{"compound": "ordered Hf0.25Zr0.25Ti0.5O2", "space_group": "Pmm2", "system": "neutral native O interstitial, 48 atoms per supercell, pure elements as reference", "method": "r2SCAN", "remark": "doubtful: the cells may differ in a second way, such as a distortion that only some of them made, so their differences needn't come from the stated change", "defect formation energy [eV]": 0.60}
{"compound": "NiHg2CdPb2", "space_group": "R-3m", "method": "MACE-MPA-0 (machine-learned potential)", "volume [Å³/atom]": 25.8}
{"compound": "BaSi", "space_group": "Cmcm", "system": "(100) surface plane, 9.9 Å thick layer", "method": "optB88-vdW", "remark": "doubtful: it includes the strain energy of another functional's geometry", "surface energy [J/m2]": 1.05}
{"compound": "Cu3CdAl8", "space_group": "Cmmm", "system": "neutral Al vacancy (next to 6 Al, 1 Cd and 3 Cu), calculated in a cell of 24 atoms", "method": "PBE+D4", "density of states within about 0.4 eV of the Fermi level [states/eV per atom]": 0.313}
{"compound": "rutile HfO2", "space_group": "P42/mnm", "system": "(001) surface plane, 9.6 Å thick layer", "method": "PBEsol", "mean distance to the nearest neighbour [Å]": 1.965, "distance between the film's outermost nuclei [Å]": 8.076, "shortest distance between two atoms [Å]": 1.922}
{"compound": "HfPtS2Se2", "space_group": "Pm", "system": "2D sheet, thickness of 2 layers", "method": "rev-vdW-DF2", "remark": "doubtful", "ionization energy [eV]": 5.95}
{"compound": "GeSi6", "space_group": "Cm", "system": "neutral Ge vacancy (site 1 of 2), 42-atom supercell, Si-rich conditions", "method": "r2SCAN", "defect formation energy [eV]": 3.77}
{"compound": "La2HgCuSb4", "space_group": "P-4m2", "method": "PBE", "lattice constant a [Å]": 4.491, "lattice constant c [Å]": 10.60, "density [g/cm³]": 7.991, "mean distance to the nearest neighbour [Å]": 3.072, "mean distance from Hg to its 12 nearest neighbours [Å]": 3.219}
{"compound": "Pb4SnSe5", "space_group": "I4/mmm", "system": "(100) surface, 4.3 Å film", "method": "MACE-MPA-0 (machine-learned potential)", "surface energy [J/m2]": 0.16}
{"compound": "In4Se3", "space_group": "Pnnm", "system": "(110) surface plane, 9.3 Å thick layer", "measured": "bulk In4Se3 (Pnnm): band gap = 0.65 eV", "method": "HSE06", "remark": "doubtful: the step to a band edge, which was taken from another method's bands, may not hold here", "calculated smallest direct gap [eV]": 0.582}
{"compound": "ZrTi2N3", "space_group": "P-3m1", "system": "(10-10) surface, 10.7 Å film", "method": "rev-vdW-DF2", "work function [eV]": 4.18}
{"compound": "ordered Ta0.5Nb0.5", "space_group": "P21/m", "system": "(100) surface plane, 8.4 Å thick layer", "method": "vdW-DF-C09", "density of states within about 0.2 eV of the Fermi level [states/eV per atom]": 1.240}
{"compound": "MgBi", "space_group": "P-6m2", "system": "(11-20) surface plane, 9.1 Å thick layer", "method": "LDA", "work function [eV]": 3.68}
{"compound": "ordered Cs0.5Na0.5Cl", "space_group": "R-3m", "method": "HSE06@PBE", "calculated smallest direct gap [eV]": 5.849}
{"compound": "Ge2SiN4", "space_group": "Pm", "method": "HSE06@PBE", "calculated band gap [eV]": 4.39}
{"compound": "InAl2P2As", "space_group": "P3m1", "system": "Se on the As site, on 1 of 9 sublattice sites", "method": "PBEsol", "remark": "doubtful", "substitution energy [eV]": 0.19}